rev-vdW-DF2 gives 1T-TiSe2 [P-3m1] a N(E) within ~0.2 eV of EF of 0.313 states/eV per atom and a ⟨vF⟩ of 3.835 10⁵ m/s.
DFT-PBEsol predicts that intermetallic AgRu [No. 187] has a theoretical density of 11.64 g/cm³, a mean NN distance of 2.699 Å, a unit-cell parameter a of 2.699 Å, a length of lattice vector c of 4.727 Å and a ⟨dNN⟩ (Ru site, 12-fold coordination) of 2.765 Å.
DFT-PBEsol gives InBN2 [No. 160] (remark: without LO-TO splitting) an ω_max(Γ) of 1152 cm-1.
MACE-MPA-0 (machine-learned potential) gives yttrium indium nitride (Y3InN4) [No. 47] a volume of 14.4 Å3/atom.
LDA+U predicts that titanium vanadium oxide (TiVO4) [No. 119] has a theoretical E_gap of 0.00 eV.
DFT-PBE gives SrYGaO4 [I4mm] (at 4 GPa) a CBM effective mass of 0.58 m_0.
PET-OMAD-S (machine-learned potential) gives GaVCGe [R3m] a single-crystal elastic constant C11 of 121.1 GPa, a single-crystal elastic constant C12 of 81.00 GPa, a single-crystal elastic constant C13 of 110.2 GPa, a single-crystal elastic constant C33 of 213.5 GPa and a single-crystal elastic constant C44 of -9.01 GPa.
SCAN predicts that ordered Ge1.5Si0.5C [No. 156] has a N(E) within ~0.2 eV of EF of 0.281 states/eV per atom.
SevenNet-l3i5 (machine-learned potential) gives ordered NiGe0.5Si0.5 [No. 31] a shear modulus (VRH average) of 45.72 GPa, a Young's modulus (Voigt–Reuss–Hill average) of 125.1 GPa, a polycrystalline Poisson's ratio ν (Hill average) of 0.368, a longitudinal wave velocity of the polycrystalline aggregate of 5.577 km s⁻¹, an aggregate shear-wave velocity VS of 2.549 km s⁻¹ and a Debye temperature (elastic) of 365.0 K.
GW (G₀W₀@PBE) predicts that half-Heusler TiCoSb (under uniaxial strain of -1.2% in the [110] direction) has a theoretical E_gap of 1.38 eV.
DFT-PBE predicts that Mg2HfGeO6 [R3] has a heat of formation of -2.58 eV atom⁻¹.
PBE+U predicts that MnFeNi4O8 [F-43m] has a unit-cell parameter a of 8.382 Å.
DFT-PBEsol gives intermetallic CoIrAl2 [No. 51] a heat of formation of -0.59 eV atom⁻¹.
MACE-MPA-0 (machine-learned potential) gives TiSiO4 [No. 5] a heat of formation of -3.04 eV atom⁻¹.
DFT (LDA) gives yttrium cadmium indium oxide (YCdInO4) [No. 160] a volume of 14.6 Å3/atom.
optB88-vdW gives CsCl-type MgAg a volume of 18.2 Å3/atom. Measurements on MgAg (Pm-3m) find a volume of 17.64 Å³/atom (diffraction).
PET-OMat-S (machine-learned potential) predicts that a sheet of PbSiAs2 has an average in-plane Young's modulus of the sheet of 62.89 N/m.
rev-vdW-DF2 gives α-SnSe ((100) biaxial strain, ε = -1.6%) a unit-cell parameter a of 11.77 Å, a lattice parameter b of 4.131 Å, a length of lattice vector c of 4.391 Å, a theoretical density of 6.149 g/cm³, a mean NN distance of 2.785 Å and a minimum first-shell distance around Sn of 2.785 Å. Experimentally, SnSe (alpha-SnSe, GeS type, orthorhombic Pnma) has a = 11.502, b = 4.153, c = 4.443 Å (Pnma setting, powder x-ray diffraction, on the paper's own axes). Experimentally, unstrained SnSe (Pnma) has a density of 6.18 g/cm³ (theoretical (fully dense) density).
DFT-PBEsol gives intermetallic Ag2AuSn [No. 156] a volume of 18.8 Å3/atom.
DFT-PBE gives Pd3Ag3Sn2 [P4mm] (at 10 GPa) a unit-cell parameter a of 3.314 Å, a length of lattice vector c of 12.15 Å, a theoretical density of 10.95 g/cm³, a mean NN distance of 2.760 Å and an average first-shell bond length around the Pd site of 2.922 Å.
DFT-PBEsol gives lanthanum scandium oxide (La5ScO9) [No. 156] a CBM effective mass of 1.66 m_0.
MACE-MPA-0 (machine-learned potential) predicts that InAuO [Cmme] (remark: without LO-TO splitting) has an ω_max(Γ) of 543 cm-1.
PET-MAD-S 1.6 (machine-learned potential) gives magnesium mercury zinc sulfide (MgHg3Zn2S6) [No. 156] a lowest ω_opt(Γ) (< 0 if imaginary) of 19.15 cm-1.
SevenNet-0 (machine-learned potential) predicts that ordered Ga1.5Al0.5O3 [No. 8] ([100]–[010] shear strain: +3%) has a ΔE vs. the undeformed cell of 2.613 meV atom⁻¹ and a τ of 2.649 GPa.
DFT-PBEsol gives strontium titanium tin oxide (Sr2TiSnO6) [No. 123] a heat of formation of -2.75 eV atom⁻¹.
rSCAN gives SiC [No. 156] a N(E) within ~0.2 eV of EF of 0.252 states/eV per atom.
SevenNet-l3i5 (machine-learned potential) gives intermetallic Co3Ga2Sn2 [No. 8] a shear modulus (VRH average) of 38.77 GPa, a Young's modulus (Voigt–Reuss–Hill average) of 105.3 GPa, a polycrystalline Poisson's ratio ν (Hill average) of 0.358, a longitudinal wave velocity of the polycrystalline aggregate of 4.666 km s⁻¹, an aggregate shear-wave velocity VS of 2.192 km s⁻¹ and a Debye temperature (elastic) of 289.9 K.
rSCAN gives MgGe2Br6 [No. 164] (lattice fixed to that of CdGe2Br6) a theoretical Eg (direct) of 2.619 eV.
PBE+SOC predicts that tungsten germanide (WGe2) [No. 139] (under uniaxial strain of +0.75% in the [001] direction) has a N(E) within ~0.2 eV of EF of 0.290 states/eV per atom and a ⟨vF⟩ of 4.550 10⁵ m/s.
rSCAN predicts that Cd2SeTe [Amm2] has a heat of formation of -0.49 eV atom⁻¹.
PET-MAD-S 1.6 (machine-learned potential) predicts that tin silicide (SnSi5) [No. 12] ((100) biaxial strain, ε = +1.5%) has a ΔE vs. the undeformed cell of 4.779 meV atom⁻¹ and a mean in-plane stress (negative in compression) of 2.296 GPa.
DFT (r2SCAN) predicts that ordered PdSe0.75S1.25 [No. 146] has a unit-cell parameter a of 8.575 Å, a length of lattice vector c of 10.43 Å, a theoretical density of 6.173 g/cm³, a mean NN distance of 2.276 Å, a minimum first-shell distance around S of 2.018 Å and a maximum first-shell S–neighbour separation r_max of 2.525 Å.